TiVPtZn (#216) by r2SCAN => states at Fermi level with spin-orbit coupling 0.03 per eV per atom, cohesive energy with spin-orbit coupling 4.62 eV/atom
YPd8Zn2 (C2/m) by r2SCAN => volume 16 Å³/atom
Tl2(SeH)Cl (#11) by r2SCAN+rVV10 shifted to the HSE06 gap => computed onset above band gap 0.20 eV, onset of direct absorption at 10 per μm 2.89 eV, direct absorption at 589 nm 0.00 per μm, efficiency of an ideal solar cell 0.5 μm thick by direct absorption 16.9 %
InBi (P63mc) by r2SCAN+rVV10 => volume 38 Å³/atom [observed: InBi (P4/nmm): volume 29.88 Å³/atom (diffraction)]
NdMg5Ni (#63) by r2SCAN => mean Bader basin volume (Nd) 24.9 Å³, mean Bader basin volume (Mg) 17.1 Å³, mean Bader basin volume (Ni) 42.5 Å³
LiPaNS (#166) by r2SCAN => quadrupole coupling size (N) 0.028 MHz, highest NQR line (N) 0.021 MHz, field gradient Vzz (S) 0.88 ×10²¹ V/m², field gradient's asymmetry (S) 0.00, quadrupole coupling size (S) 1.47 MHz, highest NQR line (S) 0.736 MHz
ScTi2Ni2 (P4/mbm) by r2SCAN => volume 15 Å³/atom
HgZnSe2 (#122) by r2SCAN + spin-orbit coupling => valence split off energy 0.30 eV, valence spin splitting 0.00 meV, valence spin splitting coefficient α 0.18 eV Å, conduction spin splitting 0.00 meV